Calculated properties

HSE gives tetragonal In₈RhLa₂ (P4/mmm) (remark: doubtful: the average over energy may be far from the value at the Fermi level itself, and can even change the other way) an electronic DOS in a window of about ±0.4 eV centered on the Fermi energy of 0.336 states/eV per atom.

r²SCAN gives WP2 (C2/m) an a-axis lattice constant of 8.483 Å, a b lattice parameter of 3.190 Å, a cell parameter along the c axis of 7.474 Å, a mass density of 9.253 g cm⁻³, a mean NN distance of 2.386 Å and a lattice angle β of the conventional cell of 119.3 deg. Experiment gives it a = 8.49, b = 3.162, c = 7.456 Å (alpha, monoclinic OsGe2-type, single crystal, single-crystal X-ray diffraction, on the paper's own axes) and a density of 9.3 g/cm³ (α).

r²SCAN predicts that the (100) surface of CuHg2BS4 (I-4) (13.6 Å film) has a calculated minimum direct band gap of 0.799 eV.

GGA-PBEsol predicts that the (11-20) surface of Hf4SbAs2P (P-6m2) (3.8 Å film) has a work function of 4.62 eV.

r²SCAN+D3(BJ) predicts that P substituting for S (site 2 of 3) in monoclinic Ge₂S₃Se (Cm) (x_P = 5.56%) has a net magnetic moment of the simulation cell (spin only) of 1 μ_B and a highest spin magnetic moment among all atomic sites of 0.466 μ_B.

GGA-PBEsol gives the neutral Zr vacancy (13-fold site) in triclinic Zr₃S (P1) (supercell size: 32 atoms) an electronic DOS in a window of about ±0.4 eV centered on the Fermi energy of 0.841 states/eV per atom.

r²SCAN predicts that orthorhombic TiZr₅O₈ (Cmmm) has a reflectance (589 nm) of 63.16 %, an index of refraction n for 589 nm light of 2.135, an optical constant k at λ = 589 nm of 3.654, an index of refraction n for 193 nm light of 2.096 and an optical constant k at λ = 193 nm of 0.437.

HSE predicts that rutile MgF2 (P42/mnm) has a calculated minimum direct band gap of 9.395 eV. Measurements on it find a band gap of 12.2 eV.

HSE06+D3(BJ) gives a two-dimensional structure of orthorhombic TiTe₅ (Cmcm) (1L) an electronic DOS in a window of about ±0.2 eV centered on the Fermi energy of 0.073 states/eV per atom.

r²SCAN gives the neutral Sb vacancy in orthorhombic Au₂Na₄AsSb (Amm2) (supercell size: 32 atoms) a maximum host-atom displacement of 0.324 Å.

GGA-PBEsol predicts that trigonal Sn₈Cu₃Au₅ (P3̄m1) has an electronic DOS in a window of about ±0.4 eV centered on the Fermi energy of 0.348 states/eV per atom.

HSE gives Cd substituting for Sn (7-fold site) in orthorhombic Sn₂Pt₃ (Cmcm) (site fraction 1/12) an electronic DOS in a window of about ±0.4 eV centered on the Fermi energy of 0.312 states/eV per atom.